Ti3Zr2N5 (C2/m, No. 12) by PET-OMat-S (machine-learned potential) => bulk elastic modulus 249 GPa
LiTi3S6 (P-3m1) by r2SCAN+rVV10 => density of states within about 0.4 eV of the Fermi energy 0.336 states/eV per atom
YAgTe2 (P-421m) by PET-OMAD-S (machine-learned potential) => cell volume per atom 28.2 A^3/atom
W2CSi(11-20) (P-6m2, No. 187), film thickness 7.4 Å by DFT-PBEsol => mean nearest-neighbour (NN) spacing 2.195 Å, distance between the top and bottom atomic planes of the slab 6.164 Å, shortest interatomic distance 1.991 Å
NbWS2Se2 (P-6m2, No. 187), neutral W_Nb, vs. pure elements, 24 atoms/cell by PBE+D3(BJ) => defect formation enthalpy ΔHf 0.68 eV
Cs2MnH3F3 (Fmm2, No. 42) by DFT-PBEsol (remark: doubtful) => maximum local spin moment 2.127 μB
ScGe2SbTe5 (P3m1, No. 156), As_Te (next to 3 Sc), 1/20 substitution by rVV10 => calculated maximum bandgap in the neighbourhood of the Fermi energy 0.355 eV, calculated HOMO-LUMO gap 0.000 eV
ZrSeTe (P-3m1, No. 164), 2D slab, 1 layer thick by PBE+D2 (remark: doubtful) => workfunction 4.84 eV
PbSnSTe(11-20) (R3m, No. 160), film thickness 8.6 Å by DFT-PBEsol => mean nearest-neighbour (NN) spacing 2.744 Å, distance between the top and bottom atomic planes of the slab 6.627 Å, shortest interatomic distance 2.625 Å
CoPd(11-20) (R-3m, No. 166), film thickness 5.4 Å by DFT (LDA) => density of states within about 0.2 eV of the Fermi energy 1.373 states/eV per atom, spin polarization near EF -80.76 %, maximum local spin moment 2.042 μB
Bi3SbTe6 (Cm, No. 8), neutral v_Bi (site 3 of 3), vs. pure elements, 30 atoms/cell by PET-OMat-S+D3(BJ) (machine-learned potential) => defect formation enthalpy ΔHf 2.00 eV
MnP, (001) film, about 9 Å thick, with B for the outermost P by DFT-PBEsol => mean nearest-neighbour (NN) spacing 2.116 Å, thickness excluding van der Waals radii 6.791 Å, minimum distance d_min from a substitution site to any atom in the rest of the slab 1.999 Å
bcc Fe (Im-3m), (111) surface, 4.8 Å film by DFT-PBEsol => E_surf 3.19 J/m^2; vs experiment: Fe (Im-3m): mean surface energy 1.95 J/m²
Ag2In3, (0001) film, about 12 Å thick, with Sn for the outermost In by WC (remark: doubtful) => density of states within about 0.2 eV of the Fermi energy 0.304 states/eV per atom
TaVO5 (P2/m, No. 10) by revPBE => cell volume per atom 16.7 A^3/atom; vs experiment: TaVO5 (Pnma): volume 16.19 Å³/atom (diffraction)
InGaAl2Se6 (P1, No. 1) by DFT-PBEsol => ρ 4.627 g/cc, mean nearest-neighbour (NN) spacing 2.397 Å, unit-cell edge length a 6.674 Å, cell parameter along the b axis 6.733 Å, unit cell dimension c 6.813 Å, average distance from Ga to its 4 nearest neighbors 2.437 Å
CaZrSi2 (Amm2, No. 38) by MACE-MPA-0 (machine-learned potential) => ΔEf -0.57 eV per atom
InGaS3(11-20) (R3c, No. 161), film thickness 12.7 Å by PBEsol+D3 (remark: doubtful: the cells may differ in a second way, such as a distortion that only some of them made, so their differences needn't come from the stated change) => electron affinity (EA) 5.13 eV
Hg6SeTe5(010) (Cm, No. 8), film thickness 13.7 Å by DFT (LDA) (remark: doubtful: it includes the strain energy of another functional's geometry) => E_surf 0.27 J/m^2
CoAgSn2(010) (Pmn21, No. 31), film thickness 20.7 Å by PET-OMat-S (machine-learned potential) => E_surf 0.51 J/m^2
MgZnIn4O8 (F-43m, No. 216) by DFT-PBEsol => average ε∞ 4.380, polarization-averaged long-wavelength refractive index 2.093, Δn (ne − no) 0.000
CsCl-type CsI (Pm-3m), (110) surface, 16.5 Å film by DFT-HSE06 => electron affinity (EA) 1.36 eV; vs experiment: CsI (Pm-3m): electron affinity 0.1 eV
Mg3Cd3S5Se (P3m1, No. 156) by DFT-PBEsol => unit-cell edge length a 3.778 Å, unit cell dimension c 18.52 Å
γ-Fe2SiO4, Nb_Si, 1/4 substitution by DFT (LDA) => density of states within about 0.4 eV of the Fermi energy 0.365 states/eV per atom, spin polarization near EF -91.23 %, cell spin magnetic moment 31 μB, maximum local spin moment 3.425 μB